DFT results

When BaAs₂ (space group P2₁/m) is calculated with LDA (VWN), the density of states N(E) averaged over approximately EF ± 0.2 eV is 0.173 states/eV per atom.
We ran DFT (r2SCAN) on KInO2 (space group P63/mmc) (+2% biaxial strain in the (11-20) plane) and found that its atomic volume is 14.9 Å³ per atom.
When LiInSeTe (space group R3m) is calculated with vdW-DF-C09, the formation energy from the elements is -0.70 eV per atom.
When AlPS₂Se₂ (space group P1) is calculated with DFT-PBEsol, the formation energy from the elements is -0.46 eV per atom.
When InGaAl₂O₆ (space group R3m) is calculated with GW (G0W0@r2SCAN), the calculated band gap is 4.60 eV.
Experiment gives ZnAu (Pm-3m) a volume of 15.48 Å³/atom (diffraction). When ZnAu (space group R-3m) (2/2 SL) is calculated with r2SCAN+SOC, the atomic volume is 16.0 Å³ per atom.
When HfZrTa₂Si₂ (space group I4mm) is calculated with PET-MAD-S 1.6 (machine-learned potential), the lowest q = 0 optical phonon frequency ν_opt (minus sign if imaginary) is 104.0 1/cm.
When MnAlO3 (space group R-3) is calculated with PET-OMat-S (machine-learned potential) (remark: not the ground state; without LO-TO splitting), the maximum zone-center phonon frequency (no LO-TO splitting) is 629 1/cm.
When InGa₂AlO₆ (space group R-3) is calculated with DFT (r2SCAN) (remark: doubtful), the lattice thermal conductivity κL along c at 300 K is 6.906 W/mK.
When Cd0.75Zn0.25O (alloy, Fm-3m) is measured, the optical gap is 2.8 eV. We ran DFT (r2SCAN) on ordered Cd₀.₇₅Zn₀.₂₅O (space group Pm) and found that its calculated band gap is 0.27 eV.
We ran DFT (r2SCAN) on ordered Cd₀.₂₅Hg₀.₇₅Te (space group I-42m) and found that its lowest q = 0 optical phonon frequency ν_opt (minus sign if imaginary) is 18.06 1/cm.
When ZrW₃S₇Se (space group P3m1) is calculated with r2SCAN+rVV10+SOC, the formation energy from the elements is -0.85 eV per atom.
When Rb₂SiP₂ (space group Ibam) is calculated with DFT (r2SCAN), the static dielectric constant κ is 8.7.
When Nb₆NiPt (space group Pm-3) is calculated with PET-OMat-S (machine-learned potential), the formation energy from the elements is -0.25 eV per atom.
When Zn₃Ta₂O₈ (space group Cmce) is calculated with r2SCAN+D3(BJ)-ATM, the formation energy from the elements is -2.33 eV per atom.
When In₂SnI₄ (space group C2/m) (external pressure of 0.5 GPa) is calculated with hybrid DFT (HSE06), the calculated band gap is 1.49 eV.